Al2MgSe4 (I-42m, #121) was studied in PBEsol (remark: doubtful), where its directionally averaged hole effective mass (harmonic mean) equals 0.873 m_e. Within PBEsol, lanthanum monoxide (LaO) (Fm-3m, #225) is found to have a volume of 16.5 Å³/atom. Within r2SCAN, InPtRh2 (I4/mmm, #139) (remark: doubtful) is found to have a c-axis unscreened plasma energy of 3.598 eV. Within PBEsol, Al2As2GaInSb2 (Pm, #6) (-0.75% biaxial strain in the (010) plane) (remark: without LO-TO splitting) is found to have a highest Γ-point phonon frequency of 356 cm-1. Experiment gives unstrained ScVO4 (I41/amd) a volume of 11.79 Å³/atom (296 K, diffraction). scheelite scandium orthovanadate (-1.5% biaxial strain in the (001) plane) was studied in PBEsol, where its volume equals 10.1 Å³/atom. Within PBEsol+D3, GaSe3Sn (P-31m, #162) (-0.75% biaxial strain in the (0001) plane) is found to have a near-Fermi-level density of states (DOS, window half-width ≈ 0.2 eV) of 0.072 states/eV per atom. Hf2NbO8Sc (I-4, #82) was studied in r2SCAN+rVV10, where its ΔHf equals -3.60 eV/atom. TaIrGe (F-43m) (+2% biaxial strain in the (110) plane, other dimensions held) was studied in r2SCAN, where its average nearest-neighbor distance equals 2.615 angstrom, its shortest Ge–X distance (X in the first shell) equals 2.616 angstrom and its distance from germanium to the furthest atom in its first coordination sphere equals 2.635 angstrom. Cd2HgMgTe4 (Pm, #6) was studied in PBEsol (remark: without LO-TO splitting), where its highest Γ-point phonon frequency equals 249 cm-1. Au2CuSbSe4 (I-42m, #121) (at 1 GPa) was studied in MACE-MPA-0 (machine-learned potential), where its minimum optical phonon frequency ω_min at the Γ point (imaginary modes negative) equals 12.80 cm-1. Ga2AlBN4 (P3m1) was studied in HSE06 (remark: without LO-TO splitting), where its highest Γ-point phonon frequency equals 1135 cm-1. Within GW (G₀W₀@HSE06), HfS4Zr (P-3m1, #164) (2 + 2 superlattice) is found to have a calculated bandgap energy of 1.97 eV. CuMgYZn (F-43m, #216) was studied in PBEsol, where its calculated bandgap energy equals 0.00 eV. In experiments on PdSeO3 (P21/m), the optical gap is 2.71 eV (nanostructure, 2 layers, UV-vis absorption). Within LDA, palladium(II) selenite (PdSeO3) (P2_1/m, #11) (-2.4% biaxial strain in the (001) plane, other dimensions held) is found to have a calculated bandgap energy of 0.76 eV. HfZr3Ga4Sb4 (I4mm) was studied in PET-OMAD-S (machine-learned potential), where its volume equals 20.9 Å³/atom. TiMo5AlAg (Pmm2) was studied in r2SCAN (remark: doubtful), where its electron-phonon coupling constant λ equals 0.928 and its electron mean free path (EMFP) at 300 K equals 1.440 nm. CdI6Pb2 (C2/m, #12) was studied in LDA, where its volume equals 37.8 Å³/atom. Cu2MgPbTe4 (I-42m, #121) was studied in r2SCAN, where its density equals 5.846 g/cm^3, its average nearest-neighbor distance equals 2.655 angstrom, its lattice parameter a equals 6.276 angstrom, its c-axis lattice parameter equals 12.53 angstrom and its mean Pb-site bond distance (CN = 4) equals 2.923 angstrom. Within N12, Al2CuPt (Cmmm, #65) (remark: doubtful) is found to have an average Fermi velocity of 10.63 10⁵ m/s. Within PBEsol, CdHg2Te3 (Cmc2_1, #36) is found to have a Hill-averaged shear modulus GH of 13.49 GPa, a Young's modulus (Voigt–Reuss–Hill average) of 36.50 GPa, an ω_max(Γ) of the simulation cell of 148.9 cm-1, an enthalpy of mixing ΔH_mix from the P63mc end members CdTe and HgTe of 3.601 meV atom⁻¹, a ν_VRH of 0.353 and a polycrystalline longitudinal sound velocity of 2.869 km s⁻¹. Within PBEsol, Ag5In (P-62m, #189) is found to have a volume of 17.3 Å³/atom. Cu3Mo (Pm-3m, #221) was studied in AM05 (remark: not the ground state), where its calculated bandgap energy equals 0.00 eV. As2CZn (R-3m, #166) was studied in PET-MAD-S 1.6 (machine-learned potential), where its volume equals 20.7 Å³/atom. CsMg4Bi3 (P4/mmm) was studied in MACE-MPA-0 (machine-learned potential), where its volume equals 34.6 Å³/atom. Ag3Te4V (P-43m, #215) was studied in PBEsol, where its minimum optical phonon frequency ω_min at the Γ point (imaginary modes negative) equals 33.61 cm-1. In the lab, In (I4/mmm) shows a plasma energy of 10.9 eV (unrestricted Drude plus two-Lorentz fit). body-centered tetragonal indium metal was studied in PBEsol, where its near-Fermi-level density of states (DOS, window half-width ≈ 0.2 eV) equals 0.410 states/eV per atom, its average Fermi velocity equals 16.08 10⁵ m/s, its polarization-averaged intraband plasma energy equals 10.52 eV, its Drude plasma frequency for light polarized in the basal plane equals 10.50 eV, its c-axis unscreened plasma energy equals 10.54 eV and its product of resistivity and electron mean free path, averaged over directions equals 7.308 10⁻¹⁶ Ω m². Pd3Sn (Pmmn, #59) (on the lattice of Ag3Sn) was studied in PBEsol (remark: without LO-TO splitting), where its highest Γ-point phonon frequency equals 139 cm-1. Ir2Mg3 (P-3m1) was studied in HSE06 (remark: without LO-TO splitting), where its highest Γ-point phonon frequency equals 340 cm-1. Within BLYP, NNi3Sn (Pm-3m, #221) (+3% biaxial strain in the (111) plane) is found to have a volume of 12.9 Å³/atom. CuLaLuNi (Amm2, #38) was studied in PET-OMat-S (machine-learned potential), where its minimum optical phonon frequency ω_min at the Γ point (imaginary modes negative) equals 82.17 cm-1. Within HSE06, GaN3Sc2 (I4/mmm, #139) (+2% biaxial strain in the (001) plane) is found to have a volume of 11.0 Å³/atom. Within PBEsol, CsGaS2 (I4/mcm) is found to have an average high-frequency dielectric constant of 4.756, a n_avg (long-wavelength limit, mean over directions) of 2.181 and a ne − no of 0.276.